Crystal & Space group & System & Functional & Remark & Result & experiment \\
\hline
FeIn$_{2}$Si & P6$_{3}$/mmc, #194 & - & DFT-LDA & - & calculated band gap 0.00 eV & - \\
Mn$_{2}$Ni$_{3}$Cu & P4/mmm, #123 & - & PBEsol+SOC & - & net magnetic moment 0.00 μB per atom & - \\
Ba$_{2}$Zn$_{2}$SiGa & P$\bar{6}$m2, #187 & - & PBEsol+D3 & - & formation energy -0.32 eV per atom & - \\
InBN$_{2}$ & P$\bar{4}$m2, #115 & [001] axis strained by +3%, remaining dimensions unchanged & DFT (r2SCAN) & - & mean distance to the nearest neighbour 1.802 Å; shortest distance from B to its first shell of neighbours 1.688 Å; longest distance from B to its first shell of neighbours 1.688 Å & - \\
Ti4RuPd & P4/mmm & - & PET-MAD-S 1.6 (machine-learned potential) & - & shear modulus (Hill average) 62.14 GPa; Young's modulus (Hill average) 161.1 GPa; elastic constant C11 221.2 GPa; elastic constant C12 83.82 GPa; elastic constant C13 106.1 GPa; elastic constant C33 159.4 GPa & - \\
CdLaAuGa & F$\bar{4}$3m, #216 & - & DFT (PBEsol) & - & bulk modulus 78 GPa & - \\
LaIr$_{2}$B$_{2}$N & I4/mmm, #139 & +1.6% axial strain in the [001] direction & DFT (r2SCAN) & - & lowest optical phonon at the zone centre (negative if imaginary) 102.1 cm⁻¹ & - \\
Ti$_{3}$Mg$_{2}$ & R$\bar{3}$m, #166 & - & DFT (r2SCAN) & without LO-TO splitting & highest zone-center phonon frequency 300 cm⁻¹ & - \\
ScGaN$_{2}$ & P3m1, #156 & [1$\bar{1}$00] axis strained by -4.5%, remaining dimensions unchanged & DFT-LDA & - & energy relative to the unstrained cell 22.76 meV/atom; uniaxial stress, positive in tension -13.00 GPa & - \\
CaYSeS & R3m, #160 & - & HSE12s & - & calculated band gap 0.00 eV & - \\
LiZnH$_{3}$ & R$\bar{3}$c, #167 & - & r2SCAN+D3(BJ) & - & static dielectric constant 12.8 & - \\
Zr$_{3}$SeTe$_{5}$ & P3m1, #156 & (0001) plane strained biaxially by +0.8% & HSE06+D3(BJ) & - & volume 27.5 Å³ per atom & - \\
V$_{2}$CSn & R$\bar{3}$m, #166 & - & DFT (PBEsol) & - & resistivity times mean free path, ρλ (mean over directions) 8.057 10⁻¹⁶ Ω m²; resistivity times mean free path, ρλ (in the basal plane) 7.223 10⁻¹⁶ Ω m²; resistivity times mean free path, ρλ (along c) 10.48 10⁻¹⁶ Ω m²; Poisson's ratio (Hill average) 0.346; longitudinal speed of sound in a polycrystal 5.338 km/s; transverse speed of sound in a polycrystal 2.587 km/s & - \\
In$_{3}$GaSe$_{4}$ & R3m, #160 & (0001) plane strained biaxially by -1.5% & evGW0@r2SCAN & - & calculated band gap 1.67 eV & - \\
Sn$_{3}$PO$_{4}$F$_{3}$ & R3, #146 & - & DFT (r2SCAN) & - & lowest optical phonon at the zone centre (negative if imaginary) 61.19 cm⁻¹; mean electronic relative permittivity 3.372; long-wavelength refractive index (mean over directions) 1.836; birefringence (extraordinary less ordinary index) -0.005 & size of the birefringence = 0.027 (at 546 nm, polarizing microscope with Berek compensator) \\
AgRhSe$_{2}$ & R3m, #160 & - & hybrid DFT (HSE06) & - & lattice constant a 3.725 Å; lattice constant c 20.71 Å; density 7.379 g/cm³; mean distance to the nearest neighbour 2.502 Å & - \\
TaNbPt2S6Se2 & Cm & - & HSE06+D3(BJ) & - & density of states within about 0.4 eV of the Fermi level 0.229 states/eV per atom & - \\
Li$_{3}$Ba$_{2}$SrP$_{3}$ & R32, #155 & - & DFT (r2SCAN) & - & hole mass (harmonic mean over directions) 0.278 m_e; highest zone-centre vibration of the computed cell 391.5 cm⁻¹; energy of mixing from LiSrP and LiBaP in the P-6m2 structure 8.100 meV/atom & - \\
Ta$_{2}$Nb$_{2}$CN & P3m1, #156 & - & SOGGA & - & formation energy -0.81 eV per atom & - \\
Co$_{4}$Pt & I4/m, #87 & - & DFT (r2SCAN) & - & volume 11.9 Å³ per atom & - \\
Ni7Ag & Fm-3m & - & hybrid DFT (HSE06) & doubtful: the cells may be in different spin or electronic states, so their differences needn't come from the stated change; without LO-TO splitting & highest zone-center phonon frequency 288 cm⁻¹ & - \\
chalcopyrite Ga$_{2}$PAs & - & - & DFT (r2SCAN) & - & calculated smallest direct gap 1.621 eV & GaP0.5As0.5 (alloy, F-43m): smallest direct gap = 2.04 eV (polycrystal, 1e+17 carriers per cm³, 300 K, electroreflectance) \\
MgHgSn$_{2}$P$_{4}$ & I$\bar{4}$, #82 & -0.8% axial strain in the [001] direction & hybrid DFT (HSE06) & - & calculated band gap 1.31 eV & - \\
Hg$_{4}$O$_{2}$TeS & Cm, #8 & - & DFT (r2SCAN) & doubtful: the cell and its end members may not have kept one structure & energy of mixing from Hg2OS and Hg2OTe in the Cm structure 1.387 meV/atom & - \\